1. H3TeCCl3 [P21/c], +2% uniaxial strain along [010], other dimensions held: PET-MAD-S 1.6+D3(BJ) (machine-learned potential) E_strained − E_unstrained 0.289 meV atom⁻¹, uniaxial stress (tension positive) 0.196 GPa
2. Se [C2/m], at 4.5 GPa: LDA (remark: doubtful) DOS within ~0.2 eV of EF 0.226 states/eV per atom
3. NbCo6Ge3Si3 [P6mm]: PBEsol ΔEf -0.5 eV atom⁻¹
4. Sr2InTaO6 (strontium indium tantalum oxide) [C2/m]: HSE06@PBE calculated direct gap Eg,dir 5.586 eV; vs observed: Sr2InTaO6 (P21/c): band gap = 3.84 eV (powder, diffuse reflectance)
5. CoNi3B2 (cobalt nickel boride) [Fmm2], uniaxial strain ε = +3% along [001]: PET-OMat-S (machine-learned potential) E_strained − E_unstrained 7.354 meV atom⁻¹, uniaxial stress (tension positive) 8.893 GPa
6. SnGe4Si7 [Cm]: PBEsol incompressibility 79 GPa
7. Al4N3Cl3, 2D form: LDA (remark: doubtful) ionization potential 6.5 eV
8. Sc2InGaSe6 [R3], +2% biaxial strain in the (0001) plane, other dimensions held: PBEsol (remark: doubtful: the gap is so narrow that the bands may be inverted) electron effective mass 0.42 m_0
9. Mg5Zn2O7 (magnesium zinc oxide) [R-3m]: PBEsol wavenumber of the lowest-lying optical phonon at the Brillouin zone centre (negative if imaginary) 78.56 1/cm
10. Bi2Ti2O7 [Fd-3m]: mBJ calculated direct gap Eg,dir 3.442 eV; vs observed: band gap = 2.9 eV (powder)
11. MoFe [Cmme]: PBEsol mean atomic volume 13 Å³/atom
12. rock salt silicon carbide: PBEsol mean atomic volume 8 Å³/atom; vs observed: SiC (R3m): volume = 10.33 Å³/atom (diffraction)